DFT results

In the lab, RbCuHfSe3 (Cmcm) shows a band gap of 1.2 eV (powder, diffuse reflectance). HSE06 predicts that monoclinic RbCuHfSe₃ (P2₁/m, #11) has a calculated bandgap of 1.23 eV.